Computed values

At the r2SCAN+SOC level, L12 Mn3Ge (+2.4% strain along the [001] axis, no transverse cell relaxation) shows a D(E) averaged from about 0.2 eV below to about 0.2 eV above E_F of 0.705 states/eV per atom, a largest atomic spin magnetic moment of 3.236 μ_B and a maximum magnitude of the site-projected orbital moment of 0.003 μ_B. When unstrained Mn3Ge (Pm-3m) is measured, the ordered moment is 0.87 μB (powder, for Mn, saturation magnetisation per Mn).
At the HISS level, BaPtAu4 intermetallic (Cmmm) (P = 2 GPa) shows a D(E) averaged from about 0.2 eV below to about 0.2 eV above E_F of 0.247 states/eV per atom.
At the SOGGA level, MoAu2 intermetallic (C2/c) shows a D(E) averaged from about 0.2 eV below to about 0.2 eV above E_F of 0.942 states/eV per atom.
According to rMS-RPBEl, HfSeTe (P3m1) (P = 4.5 GPa) has a D(E) averaged from about 0.2 eV below to about 0.2 eV above E_F of 0.226 states/eV per atom and an average Fermi velocity of 4.213 10⁵ m/s.
At the r²SCAN level, the platinum copper silicide Pt2CuSi (P4/mmm) (at the lattice parameters of Rh2CuSi) shows a D(E) averaged from about 0.2 eV below to about 0.2 eV above E_F of 0.370 states/eV per atom, an average Fermi velocity of 6.412 10⁵ m/s, a direction-averaged Drude plasma frequency of 6.561 eV, an unscreened plasma energy in the basal plane of 6.204 eV, an ω_p ∥ c of 7.224 eV and a ρ_0λ averaged over transport directions of 9.619 10⁻¹⁶ Ω m².
At the BLYP level, LaPdIrGe2 (I-4m2) (on the lattice of LaCoIrGe2) shows a D(E) averaged from about 0.2 eV below to about 0.2 eV above E_F of 0.841 states/eV per atom.
At the LDA level, MgSn5 (P-62m) (+2.25% uniaxial strain along [0001]) shows a D(E) averaged from about 0.2 eV below to about 0.2 eV above E_F of 0.492 states/eV per atom and a σ (uniaxial, tension positive) of 1.602 GPa.
At the r²SCAN level, AlB2-type yttrium disilicide (shear strain of +3.6% between the [0001] and [1-100] directions) shows a D(E) averaged from about 0.2 eV below to about 0.2 eV above E_F of 0.551 states/eV per atom, an average Fermi velocity of 7.402 10⁵ m/s, an E_strain of 3.852 meV/atom and a shear stress τ of 1.792 GPa.